When monoclinic Bi₂GaMgMn₄Pd₈ (space group C2/m) is calculated with DFT-PBEsol, the lowest optical phonon at the zone centre (negative if imaginary) is 41.99 cm⁻¹. We ran DFT-PBEsol on tetragonal BaN₂Si (space group I-42d) and found that its lowest optical phonon at the zone centre (negative if imaginary) is 83.02 cm⁻¹, its mean electronic relative permittivity is 6.184, its long-wavelength refractive index (mean over directions) is 2.487 and its birefringence (extraordinary less ordinary index) is -0.113. When tetragonal BaCaP (space group P4/nmm) is calculated with hybrid DFT (HSE06), the lowest optical phonon at the zone centre (negative if imaginary) is 48.78 cm⁻¹. When unstrained CrNa2O4 (Cmcm) is measured, the refractive index is 1.788 (powder, at 589 nm, greatest principal value, grain immersion in white light). We ran DFT (r2SCAN) on rhombohedral CrNa₂O₄ (space group R-3) (+1% biaxial strain in the (0001) plane, other dimensions held) and found that its lowest optical phonon at the zone centre (negative if imaginary) is 32.41 cm⁻¹, its mean electronic relative permittivity is 2.526, its long-wavelength refractive index (mean over directions) is 1.589 and its birefringence (extraordinary less ordinary index) is 0.002. When hexagonal Ge₂PtTi₆ (space group P-62m) is calculated with hybrid DFT (HSE06), the lowest optical phonon at the zone centre (negative if imaginary) is 113.6 cm⁻¹. We ran MACE-MPA-0 (machine-learned potential) on tetragonal Co₂Ga₂Ir₂MnZn (space group P4mm) and found that its lowest optical phonon at the zone centre (negative if imaginary) is 93.58 cm⁻¹. When Mg2La2Sb2N (space group I4/mmm) is calculated with DFT-PBEsol, the lowest optical phonon at the zone centre (negative if imaginary) is 71.05 cm⁻¹. We ran SevenNet-l3i5 (machine-learned potential) on monoclinic Ni₇ScZr (space group Cm) and found that its lowest optical phonon at the zone centre (negative if imaginary) is 102.5 cm⁻¹.